DFT results

Hf3V6W4As (P6_3/mmc) | PBE | largest spin moment on one atom 0.000 μB
TiNbN2 (C2/m) | PBE | density of states within about 0.4 eV of the Fermi level 0.420 states/eV per atom
ScB5N6 (R32), external pressure of 1 GPa | PBE+D3(BJ) | mean electron mass 0.67 electron masses
Al2PBi (R3m), -0.75% equibiaxial strain in (11-20) | PBE | theoretical band gap 0.0 eV
RbNaCuBr4 (I-4m2) | r2SCAN | volume 36 Å³ per atom
c-Na3PSe4 | GW (G0W0 from PBE) | theoretical smallest direct gap 2.357 eV
CaRuO3 (I4/mcm) | PBE | lattice constant a 5.435 Å | lattice constant c 7.937 Å | density 5.358 g/cm³ | mean distance to the nearest neighbour 2.076 Å
cubic LaOF (F-43m) | PBEsol | density 6.271 g/cm³ | mean distance to the nearest neighbour 2.464 Å | lattice constant a 5.690 Å | shortest distance from La to another atom 2.464 Å [experimental value: LaOF (phase not stated): density 6.02 g/cm³]
WPtS4 (P2/m), external pressure of 6 GPa | TPSS | volume 17 Å³ per atom
LaYAl2S6 (R32), -1.2% equibiaxial strain in (0001) | PBEsol | energy relative to the unstrained cell 3.262 meV/atom | mean in-plane stress, positive in tension -2.198 GPa
TiCo2Al2 (I4/mmm), +1% equibiaxial strain in (001) | PET-OMat-S (machine-learned potential) | energy relative to the unstrained cell 0.747 meV/atom | mean in-plane stress, positive in tension 0.904 GPa
ordered Cd0.5Zn0.5S (P-4m2) | MACE-MPA-0 (machine-learned potential) | energy of formation -0.7 eV per atom
InS (I4/mcm) | r2SCAN | volume 26 Å³ per atom [experimental value: InS (Pnnm): volume 23.29 Å³/atom (diffraction)]
MgRuP2 (R3m) | PBEsol (remark: doubtful: the average over energy may be far from the value at the Fermi level itself, and can even change the other way) | density of states within about 0.2 eV of the Fermi level 0.833 states/eV per atom
ordered Ge0.5Si0.5O2 (I4_1/amd) | WC | mean electron mass 0.27 electron masses
ordered W0.25Mo0.75Te2 (Imm2) | HSEsol | theoretical band gap 1.2 eV